First-principles data

Compound; Symmetry; Case; Theory; Remark; Result; observed
rhombohedral ordered Sn₀.₃Ge₀.₆Si₀.₁; R3m; -; TPSS; -; calculated band gap 0.00 eV; -
wurtzite GaP; -; -; GW (G₀W₀@PBEsol); -; calculated band gap 1.99 eV; GaP (wurtzite, P63mc): band gap = 2.13 eV (nanostructure, 4 K)
cubic Ba₃F₈Pb; Pm-3m; -; rSCAN; doubtful: it includes the strain energy of another functional's geometry; energy of formation -3.74 eV per atom; -
In2Ga5AlN8; P3m1; +1.6% biaxial strain in the (0001) plane, other dimensions held; PET-OMAD-S (machine-learned potential); -; "energy relative to the unstrained cell 7.376 meV/atom; mean in-plane stress, positive in tension 5.835 GPa"; -
BiSb3Se2Te4; R3m; +3% biaxial strain in the (0001) plane; PET-MAD-S 1.6+D3(BJ) (machine-learned potential); -; volume 32.0 Å³ per atom; -
rock-salt BrCs; -; ε_biax = -4.5% in the (001) plane, all other strains zero; MACE-MPA-0 (machine-learned potential); -; "energy relative to the unstrained cell 21.80 meV/atom; mean in-plane stress, positive in tension -1.873 GPa"; -
hexagonal MoS₂Te₂V; P-6m2; -; LDA; -; net moment 0.08 μB per atom; -
wurtzite BP; -; ε_biax = +1% in the (0001) plane, all other strains zero; GW (G₀W₀@PBE); -; calculated band gap 1.82 eV; unstrained BP (zinc blende, F-43m): band gap = 2.0 eV
tetragonal Cl₅CsSn₂; I4/mcm; ε_biax = +2% in the (001) plane, all other strains zero; PET-OMat-S (machine-learned potential); -; "energy relative to the unstrained cell 2.081 meV/atom; mean in-plane stress, positive in tension 0.471 GPa"; -
calcite CaCO3; R-3c; -; r2SCAN; -; "density 2.711 g/cm³; mean distance to the nearest neighbour 1.501 Å; lattice constant a 5.003 Å; lattice constant c 16.97 Å; mean distance from the Ca site to its 6 nearest neighbours 2.358 Å"; density = 2.7 g/cm³ (calcite), a = 4.99, c = 17 Å (calcite)
ordered SnSe₀.₅S₀.₅; -; nanosheet; HSEsol; -; ionization potential 4.61 eV; -
ordered AlSe₀.₅S₀.₅; -; nanosheet, same cell size and shape as Ga₂SeS; PBE; -; "mean distance to the nearest neighbour 2.414 Å; height between the outermost atoms 4.772 Å; mean distance from the Al site to its 4 nearest neighbours 2.458 Å"; -